DFT results

[DFT-PBEsol] Cd2Ge (space group Fm-3m): cell volume per atom = 22.6 Å3/atom
[DFT-PBEsol] orthorhombic perovskite strontium zirconate (space group Pnma), -2% uniaxial strain parallel to [010]: cell volume per atom = 13.5 Å3/atom [observed: unstrained SrZrO3 (Pnma): volume 13.79 Å³/atom (diffraction)]
[MACE-MPA-0 (machine-learned potential)] MgO3Zn2 (space group Cm): cell volume per atom = 12.3 Å3/atom
[PBE+U] Cr2O10P2Sr (space group Fddd): cell volume per atom = 11.6 Å3/atom